Simulation summary

EAM (force field) run on A15 Ti3Au, biaxially strained by +0.8% in the (001) plane finished: lowest zone-center optical phonon frequency (negative if imaginary) = 53.48 1/cm
DFT (PBE) run on B2 AlRu (Pm-3m) finished: cell volume per atom = 13.6 Å3/atom [experiment: volume = 13.39 Å³/atom (diffraction)]
DFT (PBE) run on Sr2SnPbO6 (Fm-3m) finished: cell volume per atom = 14.8 Å3/atom
DFT (r2SCAN) run on Cu2CdZnO4 (Pm) finished: cell volume per atom = 12.6 Å3/atom
MACE-MPA-0 (machine-learned potential) run on SrNdZnTaO6 (F-43m) (remark: not the ground state; without LO-TO splitting) finished: highest Γ-point phonon frequency = 838 1/cm
PBE0@PBE run on Zn2SSe (P-4m2) finished: computed minimum direct band gap = 3.490 eV
DFT (PBEsol) run on Ni2AgSn (Fm-3m) (remark: without LO-TO splitting) finished: highest Γ-point phonon frequency = 210 1/cm
EAM (force field) run on CoPtPdNi (Cmmm) finished: cell volume per atom = 12.9 Å3/atom
DFT (PBEsol) run on CaSc2FeO6 (R-3) finished: net magnetic moment μ = 0.20 μB/atom
TPSS run on Cu2PdSn (P21/m), biaxially strained by +1% in the (001) plane finished: density of states within about 0.2 eV of the Fermi energy = 0.352 states/eV per atom
DFT (PBE) run on Cs2NiF6 (Fm-3m) (remark: without LO-TO splitting) finished: highest Γ-point phonon frequency = 592 1/cm
HSEsol run on HgZnS2 (R3m) finished: computed energy gap = 1.35 eV
PET-MAD-S 1.6 (machine-learned potential) run on Li2SrCdSb2 (Pmc21) finished: K0 = 27 GPa
DFT (PBEsol) run on MgP2O6 (magnesium metaphosphate) (P42/mnm) finished: effective mass of electrons = 0.47 m₀
DFT (PBEsol) run on Pb3Hf2TiO9 (Pm) finished: cell volume per atom = 13.6 Å3/atom
DFT (PBEsol) run on m-zirconia finished: effective mass of electrons = 1.40 m₀
PET-OMAD-S (machine-learned potential) run on ZrVSi (P4/nmm) finished: cell volume per atom = 15.9 Å3/atom [experiment: volume = 16.41 Å³/atom (diffraction)]
DFT (PBE) run on manganese aluminum boride MAB phase, -0.8% [100] uniaxial strain finished: density of states within about 0.2 eV of the Fermi energy = 0.497 states/eV per atom, spin polarization near EF = 35.35 %, max. atomic spin moment ms = 0.410 μ_B, strain energy = 0.645 meV per atom, longitudinal stress in uniaxial tension (+) or compression (−) = -2.727 GPa [experiment: unstrained Mn2AlB2 (Cmmm): ordered moment = 0.71 μB (for Mn, 1.6 K, neutron powder diffraction)]
DFT (r2SCAN) run on Mn3Ni2AgP3 (Amm2) (remark: doubtful: it includes the strain energy of another functional's geometry) finished: formation enthalpy = -0.30 eV atom⁻¹
PW91 run on theta-Al2O3 (C2/m) finished: computed minimum direct band gap = 4.637 eV [experiment: Al2O3 (α (corundum), R-3c): band gap = 9.0 eV (approximate value)]
DFT (PBEsol) run on NaLiSiH6 (F-43m), -0.5% uniaxial strain along [111] finished: computed energy gap = 1.31 eV
DFT (r2SCAN) run on ZnSiN2 (zinc silicon nitride) (P3m1), pressurized to 5 GPa finished: cell volume per atom = 10.2 Å3/atom
RPBE run on WGe2 (tungsten digermanide) (I4/mmm), pressurized to 4.5 GPa finished: computed energy gap = 0.00 eV
PET-OMat-S (machine-learned potential) run on Ni3Sn3Sb (Cm), biaxially strained by +1% in the (100) plane finished: strain energy = 1.867 meV per atom, average of the two in-plane principal stresses (tension taken as positive) = 1.545 GPa